{"compound": "β-ZrSi", "space_group": "Cmcm", "system": "Ni substituting for Si, 1 in 12", "method": "hybrid DFT (HSE06)", "density of states within about 0.4 eV of the Fermi energy [states/eV per atom]": 0.348}
{"compound": "orthorhombic CuGeO3", "system": "Cl at the O position (Cl_{O}) (3-fold site), sublattice concentration 1/24", "method": "r2SCAN+D3(BJ)-ATM", "remark": "not the ground state", "calculated largest gap near E_F [eV]": 0.942, "calculated gap between the highest occupied and lowest unoccupied levels [eV]": 0.000, "experimental value": "undoped CuGeO3 (Pmma): optical gap 3.5 eV (roughly, at an unstated temperature, from the absorption edge)"}